Simulation summary

AuInTe2 [P3m1], (11-20) surface, 9.1 Å film; PBEsol; EA: 4.2 eV
Mg$_6$S$_2$Se$_3$Te [#156]; HSE06; calculated largest gap near E$_F$: 2.304 eV; calculated HOMO-LUMO gap: 2.304 eV
γ-HAlO$_2$ [#36], V$_\text{H}^{×}$ defect, cell size N$_{atoms}$ = 32; rev-vdW-DF2; M$_{tot}$ per cell: 1 μ_B; largest local spin magnetic moment μ$_{spin}$: 0.488 μ_B
SiO2 [Ima2], neutral Si vacancy, 36-atom cell; PBE; mean radial displacement of the defect's first coordination shell (positive outward): -0.098 Å; maximum host-atom displacement: 0.564 Å
Ta3Nb [Fm-3m]; PBEsol; density of electronic states g(E) within roughly 0.4 eV on either side of the Fermi level: 1.298 states/eV per atom; G$_H$: 64.45 GPa; polycrystalline Young's modulus (Hill): 174.7 GPa; largest normal-mode wavenumber at the simulation cell's Brillouin-zone center: 191.3 cm^-1; enthalpy of mixing ΔH$_{mix}$ with respect to pure Im-3m tantalum and Im-3m niobium: -0.755 meV/atom; Poisson's ratio (Voigt–Reuss–Hill average): 0.356
Mg$_4$P$_2$Se [#123], Ag$_\text{Mg}$ defect (next to 2 P and 2 Se), site fraction 1/16; PBEsol; density of electronic states g(E) within roughly 0.4 eV on either side of the Fermi level: 0.405 states/eV per atom
SnGe$_4$Si [#156]; PBE (remark: without LO-TO splitting); highest-frequency Γ mode without LO–TO splitting: 366 cm^-1
rock-salt LiCl (001) surface [#225], film 5.1 angstroms in thickness; PBE+D3(BJ); γ$_{surf}$: 0.4 J m⁻²
Mg$_3$ZnO$_4$ [#187], V$_\text{Mg}^{×}$ defect (site 1 of 2), cell size N$_{atoms}$ = 32; PBE (remark: doubtful: the moment doesn't fit the electron count, so bands are partly filled on this k-mesh); M$_{tot}$ per cell: 1.622 μ_B; largest local spin magnetic moment μ$_{spin}$: 0.155 μ_B
Si [#206], As$_\text{Si}$ defect, site fraction 1/32; PBE; energy of substitution: 0.3 eV
CsRbTiF$_6$ (11-20) surface [#156], film 6.0 angstroms in thickness; PBE; ionization potential (IP): 7.5 eV
thortveitite-type Sc$_2$Si$_2$O$_7$; PBE+U; cell volume per atom: 12 Å^3/atom [measured: volume 11.47 Å³/atom (diffraction)]
Mg$_2$BrCl$_3$ [#12], two-dimensional structure, 1-layer; r²SCAN+rVV10; EA: 1.8 eV
WMo$_2$S$_2$Se$_4$, W$_\text{Se}^{×}$ defect (next to 1 Mo and 2 W) in a sheet, cell size N$_{atoms}$ = 27; LDA; M$_{tot}$ per cell: 2 μ_B; largest local spin magnetic moment μ$_{spin}$: 1.162 μ_B
BaPd$_2$NSb [#99]; PBEsol; calculated energy band gap: 0.0 eV
GaAl$_4$As$_5$ [#8]; r²SCAN+D4; hole conductivity effective mass (directional harmonic mean): 0.241 mₑ
W$_2$Se$_3$S [#8], two-dimensional structure, 2 ML; r2SCAN (remark: doubtful); EA: 4.1 eV
9R-ZnS [R3m], (11-20) surface, 3.7 Å film; LDA; EA: 3.4 eV [measured: ZnS (phase not stated): electron affinity 3.9 eV (300 K)]
HfSnGe$_2$Si$_2$N$_8$ [#6]; PET-MAD-S 1.6 (machine-learned potential); cell volume per atom: 13 Å^3/atom
B27 TiSi (100) surface, film 12.9 angstroms in thickness; PBEsol; average nearest-neighbor distance ⟨d$_{NN}$⟩: 2.451 Å; height difference between the highest and lowest nuclei in the film: 11.32 Å; separation of the closest pair of atoms: 2.369 Å
WMoN$_2$ [#156]; PET-MAD-S 1.6 (machine-learned potential); lowest Γ-point phonon frequency excluding acoustic modes (imaginary reported as negative): 82.98 cm^-1
wurtzite BN (10-10) surface, film 11.0 angstroms in thickness; WC; EA: 2.7 eV [measured: BN (cubic, F-43m): electron affinity -0.3 eV]
Cd$_3$Hg$_2$STe$_4$ [#8]; PBEsol; mean bond length at the Hg site for 4-fold coordination: 2.767 Å; mean bond length at the Cd site for 4-fold coordination: 2.761 Å
wolframite-type ScNbO$_4$ (001) surface [#13], film 10.1 angstroms in thickness; HSE06; EA: 3.2 eV